When TiN (P-6m2) is calculated with GGA-PBE, the calculated bandgap energy is 0.0 eV. Experimentally, TiN (rock-salt (B1), Fm-3m) has a band gap of 0 eV (a metal, no gap). We ran GGA-PBE on α-sodium carbonate (+4.5% (0001) biaxial strain) and found that its calculated bandgap energy is 3.2 eV. When a free-standing 2D crystal of ordered In0.5Ga0.5S is calculated with GGA-PBEsol, the calculated bandgap energy is 2.0 eV. When HfSn2GeO8 (Pmmm) (+1.6% (100) biaxial strain, out-of-plane dimension fixed) is calculated with r²SCAN, the calculated bandgap energy is 1.7 eV. When ordered PbS0.5Se0.5 (R-3m) is calculated with GGA-PBE, the calculated bandgap energy is 0.5 eV. In the lab, PbS0.5Se0.5 (alloy, Fm-3m) shows a band gap of 0.33 eV (300 K). When ordered Ge0.5Si0.5O2 (C2) (-1.6% (001) biaxial strain) is calculated with HSE06@PBE, the calculated bandgap energy is 6.5 eV. When SnCO4 (C2/m) is calculated with GGA-PBEsol, the calculated bandgap energy is 1.4 eV. We ran HSE on ScInAl2N4 (Pm) and found that its calculated bandgap energy is 3.5 eV. When a sheet of GaS (-3% biaxial strain in its plane) is calculated with HSE06@PBE, the calculated bandgap energy is 3.6 eV. We ran PBEsol+D3(BJ) on In2Ga2AsSb3 (Imm2) (at 0.5 GPa) and found that its calculated bandgap energy is 0.0 eV. We ran GGA-PBE on TiMo2Co2Si3 (Cmcm) (at 4 GPa) and found that its calculated bandgap energy is 0.0 eV. We ran LDA on TaSiC2 (P3m1) (+3% (0001) biaxial strain) and found that its calculated bandgap energy is 0.0 eV.